First-principles data

At the PBEsol level, trirutile V2WO6 (uniaxial [100] strain of +1.5%, laterally clamped) shows a mean density of states in a window of roughly ±0.4 eV centred on E_F of 0.564 states/eV per atom, a spin polarization ratio near the Fermi energy of 47.11 %, a maximum local spin moment of 1.291 μ_B, a strain energy per atom of 2.266 meV/atom and a longitudinal stress in uniaxial tension (+) or compression (−) of 4.739 GPa. In the lab, unstrained V2WO6 (P42/mnm) shows an ordered moment of 0.9 μB (for V, neutron powder diffraction). At the LAK level, Pb2Ir3Co3Ca4 (space group R-3m) shows a mean density of states in a window of roughly ±0.4 eV centred on E_F of 0.597 states/eV per atom, a spin polarization ratio near the Fermi energy of -33.78 % and a maximum local spin moment of 1.951 μ_B. At the HISS level, Ba4Sn2Sb5 (space group P2/m) (on the lattice of Ba4Sn2Bi5) shows a mean density of states in a window of roughly ±0.4 eV centred on E_F of 0.338 states/eV per atom. According to HSE06, Cr3GaC2 (space group P63/mmc) (-0.5% uniaxial strain along [11-20]) has a mean density of states in a window of roughly ±0.4 eV centred on E_F of 0.259 states/eV per atom, a spin polarization ratio near the Fermi energy of 21.57 % and a maximum local spin moment of 2.156 μ_B. At the LDA level, Ag2InSbSe4 (space group Cmme) shows a mean density of states in a window of roughly ±0.4 eV centred on E_F of 0.261 states/eV per atom. According to optB88-vdW, Mo2Pt2S5Te3 (space group P3m1) has a mean density of states in a window of roughly ±0.4 eV centred on E_F of 0.459 states/eV per atom. At the LDA level, NiPd (space group Cmcm) (magnetic ordering: ferromagnetic) shows a mean density of states in a window of roughly ±0.4 eV centred on E_F of 1.646 states/eV per atom, a spin polarization ratio near the Fermi energy of -58.37 % and a maximum local spin moment of 0.820 μ_B. At the r²SCAN+D3(BJ) level, ordered VS1.25Se0.5Te0.25 (space group P3m1) shows a mean density of states in a window of roughly ±0.4 eV centred on E_F of 0.329 states/eV per atom, a spin polarization ratio near the Fermi energy of -23.08 % and a maximum local spin moment of 1.070 μ_B. At the PBEsol level, GaIn2Zn2Ge (space group P1) shows a mean density of states in a window of roughly ±0.4 eV centred on E_F of 0.356 states/eV per atom. According to HSE06, PbSnRh6 (space group C2/m) (C2/m-ordered) has a mean density of states in a window of roughly ±0.4 eV centred on E_F of 0.753 states/eV per atom. According to PBEsol, Pd2B (space group I4/mcm) has a mean density of states in a window of roughly ±0.4 eV centred on E_F of 0.386 states/eV per atom. At the rMGGAC level, ordered NiS0.5Se0.5 (space group I-4m2) (remark: doubtful: the run may have ended in a false, metastable or unconverged electronic or spin state) shows a mean density of states in a window of roughly ±0.4 eV centred on E_F of 0.569 states/eV per atom. According to TASK, Sn2VReS8 (space group Imm2) has a mean density of states in a window of roughly ±0.4 eV centred on E_F of 0.133 states/eV per atom. According to LDA, MoBa3N3 (space group Cmcm) has a mean density of states in a window of roughly ±0.4 eV centred on E_F of 0.412 states/eV per atom. According to BEEF-vdW, NiCo2Ru3WTi (space group I212121) (P = 4 GPa) has a mean density of states in a window of roughly ±0.4 eV centred on E_F of 1.038 states/eV per atom. At the HSE12s level, zeta-Zn13Fe shows a mean density of states in a window of roughly ±0.4 eV centred on E_F of 0.199 states/eV per atom.